Computed values

Pb2Ni2OF6 (space group Fd-3m, No. 227)
functional: DFT-r2SCAN
largest local spin magnetic moment μ_spin: 1.760 μB

EuZn2As2 (space group P-3m1, No. 164)
functional: DFT-PBE
largest local spin magnetic moment μ_spin: 6.578 μB
observed: ordered moment 7.33 μB (single crystal, for Eu, 4 K, single-crystal neutron diffraction)